Calculated properties

In<sub>3</sub>As<sub>2</sub>Sb (Cm) by PET-OMAD-S (machine-learned potential) → volume 30.3 Å³/atom
ScV<sub>2</sub>N<sub>2</sub>Br (P-6m2), [1-100] axis strained uniaxially by +1.5% by PW91 → volume 13.3 Å³/atom
BaSrTi2O6 (P4mm) by SevenNet-l3i5 (machine-learned potential) → volume 12.9 Å³/atom
Ge<sub>3</sub>SiO<sub>8</sub> (P2/m), under biaxial strain of +0.8% in the (010) plane by GGA-PBEsol → volume 9.2 Å³/atom
SnSi<sub>3</sub>O<sub>8</sub> (P-4m2) by GGA-PBEsol → volume 19.5 Å³/atom
In<sub>4</sub>AlGaSe<sub>3</sub>S<sub>3</sub> (Cm) by PBE+D3(BJ) → volume 23.4 Å³/atom
In<sub>2</sub>HfTiSi<sub>2</sub> (P-3m1) by GGA-PBE → volume 18.6 Å³/atom
AgAl3 (C2/m), +0.8% biaxial strain in the (001) plane by GGA-PBEsol → volume 16.4 Å³/atom
Ba<sub>2</sub>TiRuO<sub>6</sub> (P4/mmm), external pressure of 2 GPa by GGA-PBE → volume 13.0 Å³/atom
CsAgF3 (I4/mcm), -2.4% biaxial strain in the (100) plane by r²SCAN → volume 17.1 Å³/atom [experiment: unstrained CsAgF3 (I4/mcm): volume = 17.94 Å³/atom (diffraction)]
RuCoPtSi<sub>6</sub> (I4mm) by GGA-PBE → volume 14.7 Å³/atom
SiGe (C2/m), under biaxial strain of +1.5% in the (100) plane by GGA-PBEsol → volume 22.0 Å³/atom
CdHgTe<sub>2</sub> (R3m) by PW91 → volume 36.5 Å³/atom
ordered VS₀.₂₅Se₀.₂₅Te₁.₅ (P3m1) by rev-vdW-DF2 → volume 23.5 Å³/atom
vanadium dioxide (P2<sub>1</sub>/c) by r²SCAN+D3(BJ)-ATM → volume 9.1 Å³/atom [experiment: volume = 9.84 Å³/atom (diffraction)]
RuIrNiCu (Pmm2), [100] axis strained uniaxially by -1% by GGA-PBE → volume 12.9 Å³/atom
HfTi<sub>3</sub>Si<sub>4</sub> (Pmmm), under biaxial strain of +3% in the (010) plane by GGA-PBE → volume 15.6 Å³/atom
MgAl (P2/m) by LDA → volume 18.9 Å³/atom
CsCl-type nitinol, external pressure of 9 GPa by PET-MAD-S 1.6 (machine-learned potential) → volume 12.6 Å³/atom [experiment: TiNi (P21/m) at ambient pressure: volume = 13.64 Å³/atom (diffraction)]
Hf<sub>5</sub>MoC<sub>4</sub> (P-3m1), external pressure of 2 GPa by PET-OMat-S (machine-learned potential) → volume 14.6 Å³/atom
HfNb<sub>2</sub>MoN<sub>4</sub> (P2/m), under biaxial strain of +1% in the (001) plane by GGA-PBEsol → volume 10.8 Å³/atom
rubidium hydroxide (P2<sub>1</sub>/m) by PBE+D3(BJ) → volume 16.9 Å³/atom
SnGe<sub>4</sub>Se<sub>2</sub>Te<sub>3</sub> (Cm) by GGA-PBEsol → volume 25.2 Å³/atom
thiospinel FeNi<sub>2</sub>S<sub>4</sub>, under biaxial strain of -1% in the (110) plane by GGA-PBEsol → volume 14.0 Å³/atom [experiment: unstrained FeNi2S4 (Fd-3m): volume = 15.14 Å³/atom (diffraction)]